r2SCAN meta-GGA gives FeB-type TiSi (Pnma) (+1.6% biaxial strain in the (100) plane, other dimensions held) a calculated band gap of 0.00 eV. As measured, unstrained TiSi (Pnma) has a band gap of 0 eV (metallic, no gap).

DFT (PBEsol) predicts that AgIn (P6₃/mmc) has a density of states within about 0.2 eV of the Fermi level of 0.423 states/eV per atom and a mean Fermi velocity of 10.71 10⁵ m/s.

GFN1-xTB (tight binding) predicts that tungstenite (tungsten disulfide) (P6₃/mmc) (remark: doubtful: it relaxed to a cell whose proportions differ from the given one's by over 8%) has a volume of 17.1 Å³ per atom. In the lab, WS2 (P63/mmc) shows a volume of 17.68 Å³/atom (diffraction).

optB86b-vdW predicts that CMo₄NSi₂ (P3̄m1) (at the lattice parameters of Ti₄Si₂CN) has a density of states within about 0.2 eV of the Fermi level of 0.879 states/eV per atom.

MACE-MPA-0 (machine-learned potential) gives Cd₄SSe₂Te (Pmm2) a bulk modulus of 40 GPa.

vdW-DF3-opt2 gives AuCd₂Hf (F4̄3m) a bulk modulus of 115 GPa.

PBEsol+DMFT gives dimanganese arsenide (P4/nmm) (at the lattice parameters of Mn₂Sb) a largest lasting moment of a d shell in the paramagnet of 3.705 μB and a largest instantaneous moment of a d shell of 3.824 μB.

vdW-DF3-opt2 predicts that MgSb₂Sn₂ (Cmc2₁) has a density of states within about 0.2 eV of the Fermi level of 0.225 states/eV per atom.

r2SCAN meta-GGA predicts that As₂LaNiTi (I4̄m2) (at the lattice parameters of SrTiNiAs₂) has a mean distance to the nearest neighbour of 2.649 Å and a mean distance from the La site to its 8 nearest neighbours of 3.293 Å.

HSE06 hybrid DFT predicts that CoTa₅ (P2/m) has a volume of 17.0 Å³ per atom.

r2SCAN+D3(BJ) gives InGa2AlO6 (P1) a formation energy of -2.30 eV per atom.

r2SCAN meta-GGA predicts that AlIrRhTa (I4̄m2) has a density of states within about 0.2 eV of the Fermi level of 0.285 states/eV per atom, a mean Fermi velocity of 3.736 10⁵ m/s, a Drude plasma energy (mean over directions) of 3.031 eV, a Drude plasma energy (in the basal plane) of 2.147 eV, a Drude plasma energy (along c) of 4.283 eV and a resistivity times mean free path, ρλ (mean over directions) of 30.59 10⁻¹⁶ Ω m².

r2SCAN meta-GGA gives Cs₂F₆RbSb (R3) a static dielectric constant of 8.6.

PET-OMat-S (machine-learned potential) gives N₃Ta₄ (I4/mmm) (+0.8% [001] uniaxial strain) a lowest optical phonon at the zone centre (negative if imaginary) of 96.99 cm⁻¹.

MACE-MPA-0 (machine-learned potential) predicts that Pd4SiGe (Imma) has a lowest optical phonon at the zone centre (negative if imaginary) of -25.44 cm⁻¹.

DFT (PBEsol) predicts that InS (Pnnm) (-3.6% biaxial strain in the (100) plane, other dimensions held) (remark: doubtful: it relaxed to a cell whose proportions differ from the given one's by over 8%) has an energy relative to the unstrained cell of 25.41 meV/atom and a mean in-plane stress, positive in tension of -5.388 GPa.

DFT (PBEsol) gives AlGa₂InN₂P₂ (Pm) a formation energy of -0.28 eV per atom.

MS2 predicts that Mg2HgSTe2 (Imm2) has a volume of 30.3 Å³ per atom.

TASK predicts that cubic perovskite BaNbO₃ has a density of states within about 0.4 eV of the Fermi level of 0.249 states/eV per atom.

HISS+SOC predicts that ordered WS₁.₂₅Se₀.₇₅ (P3m1) has a calculated band gap of 0.68 eV.

MS-B86bl gives V6B3C (Amm2) a formation energy of -0.70 eV per atom.

HSE06 hybrid DFT predicts that HgMg2SSe2 (P3m1) has a formation energy of -1.06 eV per atom.

WC gives InGa3NAs3 (Pm) a volume of 21.0 Å³ per atom.

DFT (PBEsol) predicts that beta-cobalt aluminide (+3% shear deformation between [001] and [110]) has a lowest optical phonon at the zone centre (negative if imaginary) of 320.2 cm⁻¹.